Calculated properties

Within DFT-PBEsol, Hg₅Se₂Te₃ (R3m) ([11̄00] axis strained uniaxially by -0.75%) is found to have an E_strained − E_unstrained of 0.151 meV/atom and a uniaxial stress σ (positive in tension) of -0.231 GPa. Al₂PSb (R3m) (at a pressure of 2 GPa) was studied in DFT-HSE06, where its computed band gap equals 0.86 eV. Within DFT (LDA), Sr₃CaS₄ (P4/mmm) ((100) biaxial strain, ε = +3%) is found to have a computed direct band gap of 2.125 eV. Within DFT-HSE06, Rb2Ra2S2O (Cm) is found to have a ΔEf of -1.61 eV per atom. Within DFT-r2SCAN, Au₂InSb (R3̄m) (under uniaxial strain of +2.4% in the [11̄00] direction, other dimensions fixed) (remark: without LO-TO splitting) is found to have a top zone-centre optical mode of 112 cm^-1. aluminum tetraoxycarbide (Al₄CO₄) (Cmc2₁) (biaxially strained by +1% in the (001) plane, cell otherwise fixed) was studied in DFT-PBEsol (remark: without LO-TO splitting), where its top zone-centre optical mode equals 872 cm^-1. Within SevenNet-0 (machine-learned potential), Hf2AgNi (Amm2) (remark: without LO-TO splitting) is found to have a top zone-centre optical mode of 178 cm^-1. Within DFT-PBEsol, Li2ThSnSe4 (P2/m) is found to have a θD from the mean sound velocity of 215.5 K. Within rev-vdW-DF2, scandium(III) selenide (Sc₂Se₃) (P3̄m1) is found to have a hole eff. mass (directional harmonic avg.) of 0.662 m₀, a Voigt–Reuss–Hill shear modulus of 14.72 GPa, a polycrystalline Young's modulus (Hill) of 38.62 GPa, an elastic stiffness coefficient c11 of 98.93 GPa and an elastic stiffness coefficient c12 of 25.40 GPa. Within r2SCAN+rVV10, In₃NiLa₄ (Pmm2) is found to have an average volume per atom of 29.8 A^3/atom. GeSi₈C (R3m) (with the lattice vectors of SnSi₈C) was studied in DFT-r2SCAN, where its computed band gap equals 0.00 eV. RuB2 (Pmmn) (-0.5% biaxial strain in the (100) plane) was studied in DFT-HSE06 (remark: without LO-TO splitting), where its top zone-centre optical mode equals 858 cm^-1. In₈P₇As (R3m) was studied in DFT-PBEsol, where its wavenumber of the lowest-lying optical phonon at the Brillouin zone centre (negative if imaginary) equals 25.82 cm^-1, its mean κ_lat (T = 300 K) equals 30.57 W/m·K, its lattice thermal conductivity κ⊥ (normal to c) at 300 K equals 32.07 W/m·K, its lattice thermal conductivity κL along c at 300 K equals 27.58 W/m·K and its average lattice thermal conductivity of the isotopically pure crystal at 300 K equals 30.72 W/m·K. In₂RuFeSc₂ (Amm2) ([100] axis strained uniaxially by +1.2%) was studied in DFT-PBEsol, where its average volume per atom equals 17.3 A^3/atom. Within SevenNet-l3i5 (machine-learned potential), BaSr5Mg2Ag4 (I4/mmm) is found to have a ΔEf of -0.20 eV per atom. TiTaSi (P6̄2m) (with the lattice vectors of ZrTiSi) was studied in HISS, where its computed band gap equals 0.00 eV. Within PET-OMat-S (machine-learned potential), AlZnAu₂La (I4̄m2) is found to have a wavenumber of the lowest-lying optical phonon at the Brillouin zone centre (negative if imaginary) of 51.95 cm^-1. WRuCu2 (I4/mmm) was studied in DFT-r2SCAN, where its ΔEf equals 0.25 eV per atom. Within GAM, strontium peroxide (SrO₂) (Cmcm) ([100] axis strained uniaxially by -3%) (remark: without LO-TO splitting) is found to have a top zone-centre optical mode of 829 cm^-1. In experiments on unstrained SrO2 (I4/mmm), the highest zone-centre phonon is 865 cm⁻¹ (powder, Raman). Within SOGGA, AlNiAgHf (P6₃mc) (with the lattice vectors of HfPdNiAl) is found to have a N(E) within ~0.2 eV of EF of 0.572 states/eV per atom. Within MACE-MPA-0 (machine-learned potential), cadmium metatantalate (CdTa₂O₆) (Imm2) (remark: without LO-TO splitting) is found to have a top zone-centre optical mode of 890 cm^-1. Within DFT-HSE06, NbGaBa₂O₆ (Fm3̄m) is found to have a wavenumber of the lowest-lying optical phonon at the Brillouin zone centre (negative if imaginary) of 128.5 cm^-1. Within PET-MAD-S 1.6 (machine-learned potential), Sn₂AuZr (P4/mmm) is found to have a compression modulus of 93 GPa. Fe₂LaSi (R3̄m) was studied in DFT-r2SCAN, where its crystal density equals 6.153 g/cm^3, its average nearest-neighbor distance ⟨dNN⟩ equals 2.509 Å, its length of lattice vector a equals 4.101 Å, its lattice parameter c equals 15.49 Å and its ⟨dNN⟩ (Fe site, 6-fold coordination) equals 2.413 Å. Within DFT-r2SCAN, Ge2Sn5Si (Cmm2) (+1.5% biaxial strain in the (001) plane) is found to have an average volume per atom of 32.1 A^3/atom. Within GFN1-xTB (tight binding), titanium disulfide (TiS₂) (P2₁/c) is found to have an average volume per atom of 17.3 A^3/atom. As measured, TiS2 (C2/m) has a volume of 39.12 Å³/atom (diffraction). double perovskite La₂MgGeO₆ was studied in ωB97X, where its computed direct band gap equals 11.50 eV. Pt₂MoW (I4/mmm) was studied in DFT-HSE06, where its N(E) within ~0.2 eV of EF equals 0.540 states/eV per atom and its average Fermi velocity equals 4.302 10⁵ m/s. Within DFT-PBEsol, SnTi₂ (P6₃/mmc) (biaxially strained by +3% in the (0001) plane, cell otherwise fixed) is found to have a wavenumber of the lowest-lying optical phonon at the Brillouin zone centre (negative if imaginary) of 79.64 cm^-1. Al₃In₃P₅As (Cm) was studied in DFT-PBEsol (remark: without LO-TO splitting), where its top zone-centre optical mode equals 430 cm^-1. Sc₄PAsBi₂ (P2/m) was studied in DFT (LDA), where its N(E) within ~0.2 eV of EF equals 0.295 states/eV per atom. CdZnMg₂Se₄ (Cm) was studied in DFT-PBEsol, where its average volume per atom equals 25.6 A^3/atom.